We ran r2SCAN meta-GGA on Pb6O(BO3)3F (Pbcm) and found that its mean atomic volume is 16.5 Å³/atom.
When Ti<sub>2</sub>TcPt (Fm-3m) is calculated with r2SCAN meta-GGA, the mean atomic volume is 15.0 Å³/atom.
When PbMoO<sub>4</sub> (I4<sub>1</sub>/amd) is calculated with r2SCAN+rVV10, the mean atomic volume is 16.9 Å³/atom. When PbMoO4 (I41/a) is measured, the volume is 14.90 Å³/atom (diffraction).
When TlGa2VSe6 (P1) is calculated with r2SCAN+rVV10, the mean atomic volume is 26.4 Å³/atom.